Q: What does PBE+D3(BJ) give for a 2D sheet of NbScP2Br2 in Pm (2-layer-thick film)?
A: The nearest-neighbor distance averaged over all atoms is 2.510 angstrom, the thickness between the outermost atoms is 8.953 angstrom and the average interlayer distance d is 5.833 angstrom.

Q: What does PET-OMat-S (machine-learned potential) give for Al5GaAs5P in Cm?
A: The modulus of rigidity (Hill average) is 19.28 GPa, the Hill-averaged Young's modulus is 53.29 GPa, the highest Gamma-point phonon wavenumber of the calculated cell is 320.7 1/cm and the ΔE_mix vs. C2/m GaAl5As6 and C2/m GaAl5P6 is 0.557 meV/atom.

Q: What does PBEsol+D3(BJ) give for Cd2SeS in P-4m2?
A: The cell volume per atom is 25 Å^3/atom.

Q: What does HSEsol give for a (110) slab of CdSe (cadmium(II) selenide) (t ≈ 8 Å, outermost Se atoms replaced with Te)?
A: The computed VBM–CBM gap is 0.0 eV.

Task: estimate the GGA-PBE result for Ga3Ta2 in P4/m.
Answer: lattice constant a 6.416 angstrom, c 4.025 angstrom, calculated density 11.45 g/cm³, nearest-neighbor distance averaged over all atoms 2.676 angstrom and minimum nearest-neighbour distance 2.648 angstrom

Task: estimate the HSE06@PBE result for a CuPt-ordered GaP0.5As0.5(11-20) slab in R3m (7.8 Å slab).
Answer: ionization potential (IP) 5.5 eV

Experimentally, NaF (Fm-3m) has a band gap of 11.5 eV.
Q: What does HSE06@PBE give for rock-salt NaF in Fm-3m?
A: The computed VBM–CBM gap is 8.5 eV.

When bulk CdCl2 (R-3m) is measured, the band gap is 6.4 eV (single crystal, near-normal-incidence reflectance).
Q: What does HSE06 hybrid DFT give for the (001) surface of CdCl2 in Pnnm (7.8 Å film)?
A: The computed direct band gap is 4.113 eV.

Q: What does RPBE give for an ordered Cd0.5Zn0.5Te(11-20) slab in R3m (6.6 Å slab)?
A: The computed direct band gap is 1.815 eV.

Q: What does SevenNet-l3i5 (machine-learned potential) give for a neutral Se vacancy in PdSeS in P2_1/c (supercell size: 24 atoms, reference: pure elements) (remark: doubtful: it includes the strain energy of another functional's geometry)?
A: The E_f is 0.7 eV.

Task: estimate the r2SCAN meta-GGA result for a TiHfGeSi3(100) slab in C2 (8.6 Å slab).
Answer: E_surf 1.6 J m-2

Task: estimate the SevenNet-l3i5 (machine-learned potential) result for VRuO4 in Cmmm.
Answer: cell volume per atom 11 Å^3/atom

Task: estimate the r2SCAN meta-GGA result for a (001) film of CoPt (about 9 Å thick ({311} on the underlying cubic axes), with Ir for the outermost Pt).
Answer: work function φ 5.1 eV

Task: estimate the GGA-PBEsol result for In7Al2Ni6 in R3 (remark: doubtful: it includes the strain energy of another functional's geometry).
Answer: ΔE_mix vs. P-3m1 Ni2In3 and P-3m1 Ni2Al3 41.95 meV/atom

Task: estimate the optB88-vdW result for a sheet of GeSb2Te4 in R3m (1 layer) (remark: doubtful).
Answer: ionization potential (IP) 4.8 eV

Task: estimate the DFT-LDA result for a B-on-N substitution (site 2 of 2) in WHfN in P31m (site fraction 1/9).
Answer: lattice constant a 5.273 angstrom, c 4.925 angstrom, average bond length at the dopant site (6 nearest neighbors) 2.180 angstrom and atomic volume change ΔΩ/Ω_0 1.143 %

As measured, GaInO3 (P63/mmc) has a volume of 11.42 Å³/atom (diffraction).
Task: estimate the r2SCAN meta-GGA result for monoclinic GaInO3 in C2/m.
Answer: cell volume per atom 12 Å^3/atom

Q: What does DFT-LDA give for an ordered W0.5Mo0.5Si2(010) slab in Cmmm (11.7 Å slab)?
A: The computed VBM–CBM gap is 0.0 eV.

Task: estimate the GGA-PBEsol result for the (100) surface of TiPtGe2 in Pmn21 (5.5 Å film).
Answer: E_surf 1.6 J m-2

Task: estimate the PET-OMat-S (machine-learned potential) result for In substituting for Sb in pyrite-type PtSb2 in Pa-3 (1 in 16).
Answer: substitution energy 0.6 eV

Q: What does GGA-PBEsol give for an IrAgCo(100) slab in Imm2 (6.7 Å slab)?
A: The nearest-neighbor distance averaged over all atoms is 2.495 angstrom, the distance between the top and bottom atomic planes of the slab is 5.718 angstrom and the minimum nearest-neighbour distance is 2.369 angstrom.

Q: What does PET-MAD-S 1.6 (machine-learned potential) give for a MgAgAs-type SnAuSc(110) slab (9.1 Å slab)?
A: The E_surf is 1.4 J m-2.

Task: estimate the GGA-PBEsol result for BiLa2 in I4/mmm.
Answer: density of states N(E) averaged over approximately E_F ± 0.2 eV 1.341 states/eV per atom

Task: estimate the HSE06@PBE result for a (11-20) slab of GaIn2As3 (film thickness ~11 Å, {110}-oriented with respect to the parent cubic axes, Sb in place of the outermost As).
Answer: ionization potential (IP) 5.0 eV

Experimentally, undoped Ge2Sb2Te5 (hexagonal, P-3m1) has an optical gap of 0.5 eV.
Task: estimate the DFT-LDA result for a neutral Ge interstitial in hexagonal Ge2Sb2Te5 in P-3m1 (36-atom cell).
Answer: computed widest DOS gap near the Fermi level E_F 0.336 eV and computed HOMO-LUMO gap 0.000 eV

Q: What does DFT-LDA give for Al2RuNbTi in I4mm?
A: The computed VBM–CBM gap is 0.0 eV.

Task: estimate the revPBE+D3(BJ) result for ordered GaSb0.25P0.75 in P-43m (remark: doubtful: it includes the strain energy of another functional's geometry).
Answer: formation energy from the elements -0.2 eV/atom

Q: What does DFT-LDA give for an I-on-Te substitution in Mo2SSe2Te in P3m1 (+1.5% biaxial strain in the (0001) plane, 1/4 doping)?
A: The computed HOMO-LUMO gap is 0.000 eV.

Task: estimate the r2SCAN meta-GGA result for a N-on-O substitution (site 2 of 4) in TaHf2Sr3O9 in P4/mmm (site fraction 1/18).
Answer: density of states N(E) averaged over approximately E_F ± 0.4 eV 0.109 states/eV per atom

Q: What does LAK give for a SnSSe(110) slab in Imma (8.0 Å slab) (remark: doubtful: it includes the strain energy of another functional's geometry)?
A: The E_surf is 0.3 J m-2.

Experiment gives TiB2 (P6/mmm) a formation enthalpy of -72 kcal/mol (298 K).
Task: estimate the PET-OMAD-S (machine-learned potential) result for AlB2-type titanium diboride.
Answer: formation energy from the elements -1.1 eV/atom

Task: estimate the GGA-PBE result for a Mo5W2(001) slab in C2/m (10.5 Å slab).
Answer: work function φ 3.8 eV